DFT results

DFT-PBE run on cubic CoFe (space group Pm-3m) finished: elastic Debye temperature = 495.4 K
PBE+D3(BJ) run on orthorhombic In2GaBi3 (space group C222), +1.6% biaxial strain parallel to (100) finished: density of states within about 0.4 eV of the Fermi level = 0.366 states/eV per atom
DFT (LDA) run on cubic SnS2 (space group Fd-3m) finished: bulk modulus = 46 GPa [expt.: SnS2 (P-3m1): bulk modulus = 27.9 GPa]
DFT-HSE06 run on TiS2, free-standing 2D crystal finished: theoretical band gap = 0.7 eV
DFT (LDA) run on rhombohedral LaYAl2O6 (space group R32), -2.4% [0001] uniaxial strain finished: theoretical smallest direct gap = 4.420 eV
DFT-PBE run on orthorhombic TaNi3 (space group Pmmn) finished: longest distance from Ni to its first shell of neighbours = 2.696 Å
DFT-PBEsol run on tetragonal BaTe3 (space group P-42_1m) finished: formation energy = -0.9 eV/atom
PET-OMat-S (machine-learned potential) run on orthorhombic Co2NiSi6 (space group Cmcm) finished: volume = 13 Å³/atom
rigid-ion Morse (force field) run on hexagonal ordered Mg0.5Zn0.5O (space group P-6m2), -2.25% biaxial strain in (10-10), no Poisson relaxation finished: energy relative to the unstrained cell = 11.79 meV/atom, mean in-plane stress, positive in tension = -8.080 GPa
WC run on hexagonal Sc3TiO6 (space group P-62m), in the Y3TiO6 lattice finished: magnetic moment = 0.0 μB/atom
PBE+D3(BJ) run on InTe (space group P63/mmc), -1.2% biaxial strain in the (0001) plane finished: lowest optical phonon at the zone centre (negative if imaginary) = 17.59 cm⁻¹
DFT-PBEsol run on hexagonal ZrNiAl (space group P-62m), -3% biaxial strain parallel to (0001) finished: density of states within about 0.2 eV of the Fermi level = 0.683 states/eV per atom, mean in-plane stress, positive in tension = -1.094 GPa
GFN1-xTB (tight binding) run on trigonal ZrSi4C5 (space group P3m1) finished: electron effective mass = 3.73 m_e
DFT-PBEsol run on trigonal SiC (space group P3m1) (remark: without LO-TO splitting) finished: highest zone-center phonon = 920 cm-1 [expt.: SiC (3C (zinc blende), F-43m): highest zone-centre phonon = 797.5 cm⁻¹ (292 K, FTIR reflectance)]
DFT-r2SCAN run on tetragonal GaInY2As4 (space group P4/mmm) finished: theoretical band gap = 0.0 eV
DFT-PBE run on HfZrO4 (space group P21/m), -1.2% biaxial strain in the (010) plane finished: theoretical band gap = 4.2 eV
DFT (LDA) run on rhombohedral FeNi (space group R-3m) finished: magnetic moment = 1.5 μB/atom [expt.: Fe0.5Ni0.5 (alloy, Fm-3m): saturation moment per atom = 1.56 μB (single crystal, 300 K, disordered, volume magnetization)]
TPSS run on Ge3SnO8 (space group C2/m) (remark: doubtful: it includes the strain energy of another functional's geometry) finished: formation energy = -1.7 eV/atom
revPBE+D3(BJ) run on monoclinic MgGeO3 (space group C2/m) finished: hole mass (harmonic mean over directions) = 3.008 m_e
GFN1-xTB (tight binding) run on rhombohedral ordered Ge0.75Si0.25 (space group R3m), -0.75% biaxial strain parallel to (0001) finished: volume = 23 Å³/atom
PET-OMat-S (machine-learned potential) run on orthorhombic Li2SrNb2O7 (space group Cmcm), +1.5% biaxial strain parallel to (001) finished: energy relative to the unstrained cell = 3.618 meV/atom, mean in-plane stress, positive in tension = 3.044 GPa
vdW-DF-cx run on rhombohedral Bi2MnFeO6 (space group R3) finished: magnetic moment = 0.7 μB/atom
CHGNet 0.3.0 (machine-learned potential) run on Hf3ZrO8 (space group P-42m), +0.8% biaxial strain in the (001) plane finished: volume = 12 Å³/atom
DFT-r2SCAN run on w-BN (space group P63mc) finished: theoretical band gap = 5.7 eV [expt.: BN (hexagonal layered, P63/mmc): band gap = 6.08 eV (two-photon excitation spectroscopy)]
DFT-PBEsol run on trigonal InGaAlP3 (space group P3m1), +2% biaxial strain parallel to (0001) finished: volume = 23 Å³/atom
DFT-PBE run on orthorhombic ordered Ge0.25Si0.75O2 (space group Fmm2), under an applied pressure of 12 GPa finished: theoretical band gap = 5.1 eV
PBE+D3 run on Ga3Al2N2Sb3 (space group Imm2) finished: lowest optical phonon at the zone centre (negative if imaginary) = 34.39 cm⁻¹
rigid-ion Morse (force field) run on cubic Sr7CaSn8O24 (space group Pm-3m) finished: volume = 13 Å³/atom
DFT-PBEsol run on Ga2Se2Te, free-standing 2D crystal finished: formation energy = -0.3 eV/atom
DFT-HSE06 run on monoclinic SnSi2O6 (space group C2) finished: theoretical band gap = 5.2 eV
SCAN run on ScBN2 (space group P-6m2) finished: density of states within about 0.2 eV of the Fermi level = 0.430 states/eV per atom, mean Fermi velocity = 1.806 10⁵ m/s
DFT (LDA) run on In4Ga4SSe7 (space group P3m1) finished: electron effective mass = 0.10 m_e